Calculated properties

With HSE, we obtain for Ruddlesden-Popper Sr₃Fe₂O₆ (space group I4/mmm) (remark: not the ground state) a largest spin moment on one atom of 4.000 μB.
With r²SCAN, we obtain for FeAsO₄ (space group P1̄) a largest spin moment on one atom of 3.944 μB. Experimentally, FeAsO4 (P21/c) has an ordered moment of 4.01 μB (for Fe, 4.2 K, time-of-flight neutron powder diffraction).
Calculations on the (110) surface of Cs2MnCl6 (space group Fm-3m) (3.6 Å film) with WC yield a largest spin moment on one atom of 2.926 μB.
With r2SCAN+rVV10, we obtain for Rb₂IrO₂F₄ (space group C2/m) a largest spin moment on one atom of 0.358 μB.
Calculations on VS₂ (space group R3m) with HSE06+D3(BJ) yield a largest spin moment on one atom of 1.021 μB.
With vdW-DF-cx, we obtain for Ni substituting for Ge in hexagonal-diamond Ge (space group P63/mmc) (1 in 48) a largest spin moment on one atom of 0.000 μB.
Calculations on Co₂AgAl (space group P6̄m2) with r²SCAN (remark: doubtful) yield a largest spin moment on one atom of 1.514 μB.
With r2SCAN+D3(BJ), we obtain for a nanosheet of NpOI (space group P4/nmm) (2 layers) a largest spin moment on one atom of 3.358 μB.